Calculated properties

Compound & Symmetry & System & Functional & Remark & Result & experiment \\
\hline
cubic Li$_2$ZnTi$_3$O$_8$ & P2$_1$3 & +0.8% biaxial strain in the (001) plane & rigid-ion Morse (force field) & doubtful: the cell isn't fully relaxed & strain energy per atom 0.764 meV atom⁻¹; half-trace of the in-plane stress tensor (compression negative) 1.368 GPa & - \\
cubic lutetium trifluoride & Pm-3m & - & PBEsol & without LO-TO splitting & highest optical phonon frequency at Γ 434 cm⁻¹ & LuF3 (Pnma): highest zone-centre phonon = 528 cm⁻¹ (295 K, polarized Raman) \\
tetragonal Sr$_5$CaCd$_4$ & P4/mmm & +2% biaxial strain in the (001) plane & r2SCAN & - & ε$_{zz}$ (z normal to the (001) plane) -1.653 % & - \\
tetragonal NaAlSe$_2$ & I-42d & - & HSE06 & - & cell volume per atom 26.4 Å³/atom & NaAlSe2 (C2/c): volume = 24.88 Å³/atom (diffraction) \\
monoclinic Ni$_3$In$_2$Te$_2$ & C2/m & - & WC & - & density of states N(E) averaged over approximately E$_F$ ± 0.2 eV 0.488 states/eV per atom & - \\
tetragonal BaZnSb$_2$ & I4/mmm & - & LDA & doubtful: it includes the strain energy of another functional's geometry & formation energy -0.61 eV per atom & - \\
tetragonal SrMg$_2$Hg$_2$ & I4/mmm & - & HSE06 & - & calculated bandgap 0.00 eV & - \\
hexagonal TaMoN$_2$ & P-6m2 & - & PBEsol & without LO-TO splitting & highest optical phonon frequency at Γ 588 cm⁻¹ & - \\
orthorhombic CoCu$_3$Ti$_3$Al & C222 & - & PBEsol+DMFT & - & calculated bandgap 0.00 eV & - \\
tetragonal La$_2$ScAlO$_6$ & I4/m & - & PBEsol & - & calculated bandgap 3.45 eV & - \\
monoclinic C$_{22}$H$_{18}$N$_4$O$_6$S$_2$ & P2$_1$/c & +1.5% uniaxial strain along [100], other dimensions held & HSE06+D3 & - & calculated minimum direct band gap 2.157 eV & - \\
tetragonal CsRbWO$_4$ & I-4 & on the lattice of CsRbOsO4 & PBEsol & doubtful & hole effective mass (harmonic mean over directions) 5.972 m₀ & - \\
monoclinic TlFeSe$_2$ & C2/m & -3% uniaxial strain along [010], other dimensions held & r2SCAN & not the ground state; doubtful & density of states N(E) averaged over approximately E$_F$ ± 0.2 eV 0.711 states/eV per atom; strain energy per atom 7.856 meV atom⁻¹; uniaxial stress (tension positive) -3.481 GPa & - \\
rhombohedral COSe & R3m & at 2 GPa & HISS & - & CBM effective mass 1.13 m₀ & - \\
trigonal Ni$_2$AuSn$_2$ & P3m1 & - & HSE06 & - & calculated bandgap 0.00 eV & - \\
cubic Ti$_6$Cd$_2$C & Fm-3m & - & r2SCAN & - & crystal density 5.897 g cm⁻³; average nearest-neighbor distance 2.305 Å; lattice parameter a 8.389 Å; mean distance d$_{avg}$ of the 12 nearest atoms from the Cd site 2.966 Å & - \\
tetragonal lanthanum disilicide & I4$_1$/amd & on the lattice of CmSi2 & PBEsol & - & density of states N(E) averaged over approximately E$_F$ ± 0.2 eV 0.530 states/eV per atom & - \\
trigonal Ba$_3$Mg$_2$Cu$_2$As$_4$ & P-3m1 & - & B1WC & - & calculated bandgap 1.01 eV & - \\
tetragonal BeZnSeTe & I-4m2 & - & PET-OMAD-S (machine-learned potential) & - & bulk modulus 60 GPa & - \\
rhombohedral NaScS$_2$ & R-3m & +1.5% uniaxial strain along [11-20] & PBEsol & without LO-TO splitting & highest optical phonon frequency at Γ 335 cm⁻¹ & - \\
NaCdI3 & R-3 & -1% biaxial strain in the (0001) plane & GLLB-SC & - & calculated bandgap 4.02 eV & - \\
trigonal Al$_3$B$_3$P$_4$As$_2$ & P3m1 & - & PET-OMAD-S (machine-learned potential) & without LO-TO splitting & highest optical phonon frequency at Γ 739 cm⁻¹ & - \\
beta-tungsten monoboride & - & +1.6% uniaxial strain along [010], other dimensions held & HSE06 & - & density of states N(E) averaged over approximately E$_F$ ± 0.2 eV 0.330 states/eV per atom; average electron speed at the Fermi level 7.892 10⁵ m/s; strain energy per atom 4.673 meV atom⁻¹; uniaxial stress (tension positive) 8.926 GPa & - \\
NbSn & P213 & - & optPBE-vdW & - & cell volume per atom 20.6 Å³/atom & - \\
tetragonal MnFe$_2$Pt$_2$Pd & P4/mmm & - & PBEsol & - & formation energy -0.13 eV per atom & - \\
orthorhombic CsRb$_3$P$_2$I$_{10}$ & Pmm2 & - & PET-MAD-S 1.6 (machine-learned potential) & - & cell volume per atom 45.7 Å³/atom & - \\
MgMn3Hg2Te6 & C2 & - & r2SCAN & - & formation energy -0.52 eV per atom & - \\
Pd3Al2Sn3 & R-3m & - & SOGGA11 & - & cell volume per atom 19.6 Å³/atom & - \\
tetragonal IrNi$_4$ & I4/mmm & - & PBEsol & - & formation energy 0.06 eV per atom & - \\
CoReS4 & Cmmm & - & r2SCAN & - & density of states N(E) averaged over approximately E$_F$ ± 0.2 eV 0.761 states/eV per atom & - \\
tetragonal YPd$_2$P$_2$ & P4/nmm & - & PET-OMat-S (machine-learned potential) & without LO-TO splitting & highest optical phonon frequency at Γ 364 cm⁻¹ & - \\
orthorhombic FeCoNi$_6$ & Cmcm & -0.5% biaxial strain in the (010) plane & PBEsol & - & magnetization M 1.03 μB/atom & - \\